* berthierite (FeS4Sb2): DFT (r2SCAN) phonon band centre 176 cm^-1, Debye temperature θD from the average phonon frequency 338 K, largest phonon band gap 0 cm^-1, zero-point energy 32.7 meV per atom, cv at 298 K 0.380 J/(g K); vs experimental value: Debye temperature = 247 K (orthorhombic berthierite, ceramic, calorimetric, heat capacity below 6 K)
* cadmium sulphide in R3m: r2SCAN+rVV10 average S vibrational frequency ωav 250 cm^-1